First-principles data

Zn2Ru2CaB (P4/mmm) was studied in HSE06, where its lowest optical phonon frequency at Γ (imaginary shown as negative) equals 118.3 cm-1.
MgNiSc (P-62m) was studied in PET-OMat-S (machine-learned potential), where its lowest optical phonon frequency at Γ (imaginary shown as negative) equals 108.7 cm-1.
Within PBEsol, ZrCaP2O8 (P-3m1) is found to have a lowest optical phonon frequency at Γ (imaginary shown as negative) of -107.5 cm-1, an average electronic part of the relative permittivity of 3.334, an isotropically averaged refractive index n(λ → ∞) of 1.826 and a birefringence Δn (n_e − n_o) of 0.001.
CdAs2PbO6 (R3) (lattice parameters set to CdSb2PbO6 values) was studied in PBEsol, where its lowest optical phonon frequency at Γ (imaginary shown as negative) equals 63.45 cm-1, its average electronic part of the relative permittivity equals 5.234 and its isotropically averaged refractive index n(λ → ∞) equals 2.288.
Zn2AgRu (P4/mmm) (lattice parameters set to RuCuZn2 values) was studied in r2SCAN, where its lowest optical phonon frequency at Γ (imaginary shown as negative) equals 140.0 cm-1, its e-ph resistivity at 300 K (I ∥ ab) equals 3.882 micro-ohm cm, its c-axis ρ_e-ph at 300 K equals 8.064 micro-ohm cm, its dimensionless electron–phonon coupling λ_el-ph equals 0.119 and its average distance an electron travels between collisions at 300 K equals 26.30 nm.
L12 Pt3Mn (Pm-3m) ((110)-plane biaxial strain: +1.6%) was studied in PBEsol, where its lowest optical phonon frequency at Γ (imaginary shown as negative) equals 115.8 cm-1.
In4AlAs5 (R3m) was studied in PBEsol, where its lowest optical phonon frequency at Γ (imaginary shown as negative) equals 31.66 cm-1.
Within HSE06, BaCuSn3 (I4mm) is found to have a lowest optical phonon frequency at Γ (imaginary shown as negative) of 65.16 cm-1.
CdAuLaSb2 (P3m1) (lattice parameters set to LaAuZnSb2 values) was studied in PBEsol, where its lowest optical phonon frequency at Γ (imaginary shown as negative) equals 50.05 cm-1.
Within HSE06, Ga2InBN4 (R3m) is found to have a lowest optical phonon frequency at Γ (imaginary shown as negative) of 67.55 cm-1.
Ni2In2Ge (P-3m1) was studied in PBEsol, where its lowest optical phonon frequency at Γ (imaginary shown as negative) equals 106.6 cm-1, its e-ph resistivity at 300 K (I ∥ ab) equals 9.993 micro-ohm cm, its c-axis ρ_e-ph at 300 K equals 26.64 micro-ohm cm, its dimensionless electron–phonon coupling λ_el-ph equals 0.229 and its average distance an electron travels between collisions at 300 K equals 13.29 nm.
Within MACE-MPA-0 (machine-learned potential), PdTiZr (P4/nmm) ((001) plane strained biaxially by +1.6%, remaining dimensions unchanged) is found to have a lowest optical phonon frequency at Γ (imaginary shown as negative) of 73.29 cm-1.
rhombohedral BiBaO3 (ε_[0001] = -1.6%, uniaxial) was studied in PBEsol, where its lowest optical phonon frequency at Γ (imaginary shown as negative) equals 14.97 cm-1.
Within PET-OMat-S (machine-learned potential), ScGe (Cmcm) is found to have a lowest optical phonon frequency at Γ (imaginary shown as negative) of 107.2 cm-1.
In2AgAuCo (P3m1) was studied in PBEsol, where its lowest optical phonon frequency at Γ (imaginary shown as negative) equals 62.47 cm-1.
ordered PbS0.2Se0.4Te0.4 (R3m) was studied in PBEsol, where its lowest optical phonon frequency at Γ (imaginary shown as negative) equals 28.33 cm-1.
Within HSE06, L12 Ni3Mn (ε_[110] = +1%, uniaxial) is found to have a lowest optical phonon frequency at Γ (imaginary shown as negative) of 200.7 cm-1.
Within PBEsol, Ti5Cu (Cmmm) (on the lattice of V5Cu) is found to have a lowest optical phonon frequency at Γ (imaginary shown as negative) of 139.8 cm-1.
Zn2Cu (P4/nmm) (on the lattice of Ag2Cu) was studied in PBEsol, where its lowest optical phonon frequency at Γ (imaginary shown as negative) equals 35.97 cm-1.
Within r2SCAN, W2BiCuO8 (P1) ((001)-plane biaxial strain: +0.5%) is found to have a lowest optical phonon frequency at Γ (imaginary shown as negative) of 43.35 cm-1, an average electronic part of the relative permittivity of 5.997 and an isotropically averaged refractive index n(λ → ∞) of 2.449.
Within SevenNet-0 (machine-learned potential), HgCuNaGeSSe3 (P1) (lattice parameters set to NaCuHgSnSSe3 values) is found to have a lowest optical phonon frequency at Γ (imaginary shown as negative) of 23.94 cm-1.
kesterite-type SnZnCu2Se4 ((001)-plane biaxial strain: +1%) was studied in PBEsol, where its lowest optical phonon frequency at Γ (imaginary shown as negative) equals 58.88 cm-1, its lattice thermal conductivity at 300 K, averaged over x, y and z equals 7.121 W m-1 K-1, its lattice thermal conductivity perpendicular to the c axis at 300 K equals 7.181 W m-1 K-1, its lattice thermal conductivity parallel to c (300 K) equals 7.002 W m-1 K-1 and its lattice thermal conductivity (κ_xx + κ_yy + κ_zz)/3 at 300 K with one isotope per element equals 7.214 W m-1 K-1. Measurements on unstrained SnZnCu2Se4 (I-4) find a thermal conductivity of 3.3 W/(m K) (300 K) and a thermal conductivity of 3.2 W/(m K).
Within r2SCAN, Ni2ZnCa2 (Immm) ((100)-plane biaxial strain: +1.6%) is found to have a lowest optical phonon frequency at Γ (imaginary shown as negative) of 94.70 cm-1.
Within PBEsol, AgZn2AlS4 (I-42m) (on the lattice of NaZn2AlS4) is found to have a lowest optical phonon frequency at Γ (imaginary shown as negative) of 59.25 cm-1, an average electronic part of the relative permittivity of 6.198, an isotropically averaged refractive index n(λ → ∞) of 2.490 and a birefringence Δn (n_e − n_o) of -0.073.
Au5Sc (P4/mmm) was studied in HSE06, where its lowest optical phonon frequency at Γ (imaginary shown as negative) equals 57.27 cm-1.
Se5S3 (P1) (at 8 GPa) was studied in HSE06+D3, where its lowest optical phonon frequency at Γ (imaginary shown as negative) equals 43.53 cm-1.
Within MACE-MPA-0 (machine-learned potential), YAgSSe (Cmm2) is found to have a lowest optical phonon frequency at Γ (imaginary shown as negative) of 41.28 cm-1.
Within PET-MAD-S 1.6 (machine-learned potential), orthorhombic Cu2GeSe3 (Imm2) (+0.5% biaxial strain in the (001) plane) is found to have a lowest optical phonon frequency at Γ (imaginary shown as negative) of 55.12 cm-1.
InCuSTe (I2_12_12_1) was studied in PET-MAD-S 1.6 (machine-learned potential), where its lowest optical phonon frequency at Γ (imaginary shown as negative) equals 53.89 cm-1, its lattice thermal conductivity at 300 K, averaged over x, y and z equals 4.876 W m-1 K-1 and its lattice thermal conductivity (κ_xx + κ_yy + κ_zz)/3 at 300 K with one isotope per element equals 4.928 W m-1 K-1.
Within r2SCAN, Cu2Ga2SO3 (Cm) is found to have a lowest optical phonon frequency at Γ (imaginary shown as negative) of 70.60 cm-1.
Within r2SCAN, ordered Cs2NaAs0.5P0.5 (P-6m2) is found to have a lowest optical phonon frequency at Γ (imaginary shown as negative) of 30.46 cm-1.
AlO (Imm2) was studied in PBEsol, where its lowest optical phonon frequency at Γ (imaginary shown as negative) equals 162.9 cm-1.